First-principles data

According to r2SCAN, K1 Na1 O4 S1 [P3m1] (remark: has imaginary modes) has an ion-clamped dielectric constant of 2.26, an optical refractive index of 1.50, a refractive index anisotropy (Δn) of 0.008, a below-gap reflectance of 0.040, an electronic dipole polarizability of 6.82 Å³ per formula unit and a highest polar LO phonon frequency of 1251 cm⁻¹. In the lab, K1 Na1 O4 S1 (P3m1) shows a refractive index of 1.49 (powder, at 589 nm, in the basal plane, grain immersion).

According to HSE06, Ag1 S3 Sc1 Sn1 [Cmcm] has an ion-clamped dielectric constant of 8.80, an optical refractive index of 2.97, a refractive index anisotropy (Δn) of 0.040, a below-gap reflectance of 0.246 and an electronic dipole polarizability of 23.3 Å³ per formula unit.